When orthorhombic Ni2YCaSi4 (Amm2, No. 38) is calculated with r2SCAN meta-GGA, the electrons per atom (filled shells, Y 4d) is 2.3, the band centre from the Fermi level (filled shells, Y 4d) is -2.92 eV, the electrons per atom (filled shells, Ni 3d) is 8.9, the band centre from the Fermi level (filled shells, Ni 3d) is -2.56 eV, the electrons per atom (filled shells, Si 3p) is 3.1 and the band centre from the Fermi level (filled shells, Si 3p) is -3.56 eV. We ran r2SCAN meta-GGA on MgTiRh (P4/nmm) and found that its colour CIELAB (L*) is 82, its colour CIELAB (a*) is 1, its colour CIELAB (b*) is 3 and its colour CIELAB (C*) is 3. We ran r2SCAN meta-GGA on monoclinic CuY5S4 (C2/m, No. 12) and found that its formation energy is -1.86 eV/atom. When Ba2RhTeO6 (R-3m) is calculated with r2SCAN shifted to the HSE06 gap, the calculated onset above band gap is 0.30 eV, the onset of direct absorption at 10 per μm is 1.79 eV, the direct absorption at 589 nm is 16 per μm and the efficiency of an ideal solar cell 0.5 μm thick by direct absorption is 22.0 %. When rhombohedral UHSeBr (R3m, No. 160) is calculated with r2SCAN+rVV10, the mean electron effective mass is 2.60 m_e. We ran r2SCAN meta-GGA on monoclinic Cd3NaRbO4 (Cm, No. 8) and found that its distance to the next valence band is 0.10 eV. We ran r2SCAN meta-GGA on cubic Mg3Li12Si4 (I-43d, No. 220) and found that its volume is 16.0 Å³/atom. Measurements on Mg3Li12Si4 (I-43d) find a volume of 16.06 Å³/atom (diffraction). When FeSbTe (Pmn21) is calculated with r2SCAN meta-GGA, the field gradient Vzz (Te) is 12.5 ×10²¹ V/m² and the field gradient's asymmetry (Te) is 0.21. When orthorhombic VMnTlSe3 (Cmcm, No. 63) is calculated with r2SCAN meta-GGA, the formation energy is -0.80 eV/atom. When tetragonal ThSbNSe2 (P4/nmm, No. 129) is calculated with HSE06 hybrid DFT, the calculated least direct gap is 0.14 eV and the calculated band gap with spin-orbit coupling is 0.00 eV. We ran r2SCAN meta-GGA on orthorhombic RuCoY (Imma, No. 74) and found that its colour CIELAB (L*) is 83, its colour CIELAB (a*) is 1, its colour CIELAB (b*) is 4 and its colour CIELAB (C*) is 4. We ran r2SCAN meta-GGA on tetragonal PdCoZr4 (P4/mcc, No. 124) and found that its mean Bader basin volume (Zr) is 18.4 Å³, its mean Bader basin volume (Co) is 19.3 Å³ and its mean Bader basin volume (Pd) is 22.4 Å³. We ran r2SCAN + spin-orbit coupling on triclinic MnCsGe2Br8 (P-1, No. 2) and found that its magnetic anisotropy constant is 0.15 MJ/m³, its magnetic anisotropy energy is 0.37 meV per magnetic atom and its spin magnetisation is 0.12 T. When LaMnSb2 (P4/nmm) is calculated with r2SCAN+rVV10, the states at the Fermi level per eV per atom of its element (La 5d) is 0.21, the states at the Fermi level per eV per atom of its element (La 4f) is 0.061, the states at the Fermi level per eV per atom of its element (Mn 3d) is 0.24, the states at the Fermi level per eV per atom of its element (Sb 5s) is 0.020 and the states at the Fermi level per eV per atom of its element (Sb 5p) is 0.17. When GeTa2O6 (Cc) is calculated with r2SCAN meta-GGA, the distance to the next valence band is 0.70 eV. When RbTlCeCl6 (P-31c) is calculated with r2SCAN+rVV10 shifted to the HSE06 gap, the calculated onset above band gap is 0.24 eV, the onset of direct absorption at 10 per μm is 2.90 eV, the direct absorption at 589 nm is 0.00 per μm and the efficiency of an ideal solar cell 0.5 μm thick by direct absorption is 9.0 %. We ran r2SCAN meta-GGA on rhombohedral Ga3Pd4 (R-3, No. 148) and found that its absorption of a small sphere in water (400 to 700 nm) is 19 μm²/μm³ and its absorption of a small sphere in water (700 to 1350 nm) is 4.2 μm²/μm³. We ran r2SCAN meta-GGA on ZnP4O11 (P-1) and found that its mean Bader charge (Zn) is 1.52 e, its mean Bader charge (P) is 3.88 e and its mean Bader charge (O) is -1.55 e. When Mg4Sn3 (Immm) is calculated with r2SCAN meta-GGA, the states at the Fermi level per eV per atom of its element (Sn 5s) is 0.057 and the states at the Fermi level per eV per atom of its element (Sn 5p) is 0.42. When monoclinic Al2In4La3 (C2/m, No. 12) is calculated with r2SCAN meta-GGA, the formation energy is -0.60 eV/atom. When rhombohedral ZnPtSrBa (R3m, No. 160) is calculated with r2SCAN+rVV10, the states at the Fermi level is 0.51 per eV per atom. We ran r2SCAN meta-GGA on BaSrCaMgSi2O8 (P3m1) and found that its field gradient Vzz (Ba) is -14.7 ×10²¹ V/m², its field gradient's asymmetry (Ba) is 0.00, its quadrupole coupling size (Ba) is 84.2 MHz, its highest NQR line (Ba) is 42.1 MHz, its field gradient Vzz (Sr) is -5.10 ×10²¹ V/m² and its field gradient's asymmetry (Sr) is 0.00. We ran r2SCAN+rVV10 on RbKPtSe2 (Imm2) and found that its mean electron effective mass is 0.61 m_e. When monoclinic FeCoSe4 (P21/c, No. 14) is calculated with r2SCAN meta-GGA, the plasma frequency is 1.32 eV, the rms Fermi velocity is 1.97 ×10⁵ m/s, the resistivity times mean free path is 61.2 ×10⁻¹⁶ Ω m², the lowest plasma frequency is 0.97 eV, the highest plasma frequency is 1.52 eV and the resistivity times mean free path along best axis is 47.9 ×10⁻¹⁶ Ω m². We ran r2SCAN+U+rVV10 on tetragonal Pa6FeCl15 (I4/mmm, No. 139) and found that its electron mass (along c) is 2.3 m_e. We ran r2SCAN+rVV10 on trigonal VU2Ba3S9 (P-3m1, No. 164) and found that its mean electron effective mass is 5.50 m_e. We ran r2SCAN shifted to the HSE06 gap on K3AsO3S (R3c) and found that its refractive index at 589 nm (across c) is 1.67 and its refractive index at 589 nm (along c) is 1.77. When AuI (Cmme) is calculated with r2SCAN + spin-orbit coupling, the valence spin splitting is 0.00 meV, the valence spin splitting coefficient α is 0.00 eV Å, the conduction spin splitting is 0.00 meV and the conduction spin splitting coefficient α is 0.00 eV Å. We ran HSE06 hybrid DFT on Sc2NbN3 (Pnma) and found that its calculated band gap is 0.00 eV. When tetragonal Ir4CoV5 (P4/mmm, No. 123) is calculated with r2SCAN meta-GGA, the unscreened plasma energy of free electrons is 5.13 eV, the least unscreened plasma energy over polarisations is 2.88 eV, the lowest plasmon is 12.87 eV, the sunlight absorbed by an opaque piece is 38 %, the daylight through a 10 nm film is 12 % and the width of hyperbolic range is 0.00 eV. When rhombohedral In2Pd4MgSc (R-3m, No. 166) is calculated with r2SCAN meta-GGA, the states at the Fermi level is 0.33 per eV per atom. We ran r2SCAN meta-GGA on orthorhombic Ga2Zn3Ag7 (Fmmm, No. 69) and found that its electrons per atom (filled shells, Ag 4d) is 9.8, its band centre from the Fermi level (filled shells, Ag 4d) is -5.29 eV, its electrons per atom (filled shells, Zn 3d) is 10, its band centre from the Fermi level (filled shells, Zn 3d) is -7.84 eV, its electrons per atom (filled shells, Ga 4s) is 1.5 and its band centre from the Fermi level (filled shells, Ga 4s) is -6.56 eV.